Simulation summary

| formula | symmetry | functional | volume [Å³ per atom] | lab value |
|---|---|---|---|---|
| tantalum indium carbide (Ta2In2C) | R-3m, No. 166 | r2SCAN | 17.1 | - |
| potassium rhodium chloride (K3RhCl6) | P21/c, No. 14 | r2SCAN | 27.7 | - |
| EuGaSiH | P3m1, No. 156 | r2SCAN | 17.4 | - |
| alpha-LiAlO2 | - | r²SCAN+rVV10 | 7.9 | LiAlO2 (P41212): volume 10.43 Å³/atom (345 K, diffraction) |
| rubidium lead bromide (RbPb2Br5) | I4/mcm, No. 140 | r²SCAN+rVV10 | 31.7 | volume 32.05 Å³/atom (diffraction) |
| barium copper telluride (BaCu2Te2) | Pnma, No. 62 | r²SCAN+rVV10 | 25.3 | - |
| hexagonal ScRuSi | - | r2SCAN | 15.3 | - |
| Heusler Ru2FeSn | - | r2SCAN | 14.8 | volume 14.91 Å³/atom (diffraction) |
| Ca6AlSbO2 | P4/mmm, No. 123 | r2SCAN | 22.2 | - |
| TbMgNi intermetallic | Cmcm, No. 63 | r2SCAN | 21.1 | - |
| RbGeI3 | P212121, No. 19 | r²SCAN+rVV10 | 38.2 | RbGeI3 (Pm-3m): volume 43.07 Å³/atom (diffraction) |
| ZnB2S4 | P21, No. 4 | r2SCAN | 15.9 | - |
| YAuTl | F-43m | r2SCAN | 26.1 | - |
| Ca2SbI | R-3m, No. 166 | r²SCAN+rVV10 | 34.3 | - |
| HfGe2N4 | P-3m1 | r²SCAN+rVV10 | 11.9 | - |
| terbium molybdenum carbide (Tb2Mo2C3) | C2/m, No. 12 | r2SCAN | 14.9 | - |